r²SCANh run on perovskite CsCaH3 in Pm-3m finished: formation energy = -0.52 eV/atom
r²SCAN+rVV10 run on rhombohedral Mg2Cd3S5 in R3m finished: volume per atom = 24.0 A^3/atom
PBE0 run on rhombohedral KSbF6 in R-3 finished: magnetic moment = 0.00 μB per atom
HSE06 run on triclinic RuB2P6 in P1 finished: calculated min. direct gap = 2.06 eV
r²SCAN+rVV10 run on hexagonal NaCa2P in P63/mmc finished: volume per atom = 29.5 A^3/atom
r²SCAN run on tetragonal NaMn2HS2 in I4mm finished: volume per atom = 18.2 A^3/atom
r²SCAN+rVV10 run on rhombohedral TlIn(CN2)2 in R-3m finished: magnetic moment = 0.00 μB per atom
r²SCAN run on TiMoCrB6 in R3m, no spin finished: calculated density = 5.68 g/cm3, cohesive energy of the solid = 6.27 eV/atom, D(EF) = 0.34 per eV per atom
r²SCAN+rVV10 run on orthorhombic RbSrBr3 in Cmcm finished: calculated density = 3.81 g/cm3, signed distance to the hull of all other phases (positive above) = 17 meV atom⁻¹, cohesive energy of the solid = 3.70 eV/atom
r²SCAN run on cubic Gd3SnB in Pm-3m finished: calculated density = 7.71 g/cm3, cohesive energy of the solid = 4.79 eV/atom, D(EF) = 0.23 per eV per atom
r²SCAN run on trigonal NiZrS2 in P3m1 finished: formation energy = -1.38 eV/atom
r²SCAN+rVV10 run on monoclinic Mg3SbAs in C2/m finished: calculated density = 3.21 g/cm3, signed distance to the hull of all other phases (positive above) = 54 meV atom⁻¹, cohesive energy of the solid = 2.84 eV/atom
PBE run on tetragonal Ba2Eu2Sb2O in I4/mmm finished: formation energy = -1.64 eV/atom
r²SCAN run on rhombohedral CdReF6 in R-3 finished: magnetic moment = 0.00 μB per atom
HSE06 run on cubic BaTcO3 in Pm-3m finished: calculated band gap Eg = 2.79 eV
r²SCAN run on tetragonal YRe4Al8 in I4/mmm finished: formation energy = -0.41 eV/atom
GW (G0W0 from r²SCAN) run on double perovskite Ba2InNbO6 finished: calculated band gap Eg = 5.47 eV
r²SCAN run on hexagonal TaIr3 in P63/mmc finished: volume per atom = 14.8 A^3/atom [lab value: TaIr3 (Pm-3m): volume = 14.70 Å³/atom (diffraction)]
r²SCAN+rVV10 run on tetragonal Cs2MnF4 in I4/mmm finished: site magnetic moment (max.) = 4.18 μ_B, magnetisation μ0M = 0.00 T, ferromagnetic stabilization energy relative to the lowest competing magnetic order = -30 meV per magnetic atom
r²SCAN run on TiNbVMoC4 in P3m1 finished: volume per atom = 10.1 A^3/atom
PBE run on monoclinic KNaFe2O4 in P21 finished: site magnetic moment (max.) = 3.23 μ_B, magnetisation μ0M = 0.00 T, ferromagnetic stabilization energy relative to the lowest competing magnetic order = -637 meV per magnetic atom
r²SCAN run on FePS in P21/c finished: formation energy = -0.50 eV/atom
r²SCAN run on CsSmSe2 in R-3m finished: formation energy = -2.02 eV/atom
r²SCANh run on orthorhombic CaHfO3 in Pnma finished: volume per atom = 12.6 A^3/atom
PBE run on orthorhombic CrCoB2 in Pnma finished: site magnetic moment (max.) = 1.21 μ_B, magnetisation μ0M = 0.00 T, absolute value of the spin polarization at EF = 0.0 %, ferromagnetic stabilization energy relative to the lowest competing magnetic order = -35 meV per magnetic atom
r²SCAN run on HfRh in Pm-3m finished: magnetic moment = 0.00 μB per atom
r²SCAN run on orthorhombic Gd2Ni2Al in Immm finished: volume per atom = 19.0 A^3/atom
PBEsol run on LiLa2NiO6 in R-3 finished: formation energy = -2.33 eV/atom
r²SCAN run on cubic Mn3CBi in Pm-3m (remark: the magnetic order is undecided) finished: site magnetic moment (max.) = 3.30 μ_B, magnetisation μ0M = 0.00 T, absolute value of the spin polarization at EF = 0.0 %, ferromagnetic stabilization energy relative to the lowest competing magnetic order = -153 meV per magnetic atom
HSE06 run on Cu3TaSe2S2 in Cmm2 finished: calculated min. direct gap = 3.14 eV
PBE run on cubic Ba4MnFe3O12 in Im-3 finished: volume per atom = 12.5 A^3/atom
r²SCAN+U run on TlFeO2 in R32 finished: site magnetic moment (max.) = 3.67 μ_B, magnetisation μ0M = 0.00 T, ferromagnetic stabilization energy relative to the lowest competing magnetic order = -316 meV per magnetic atom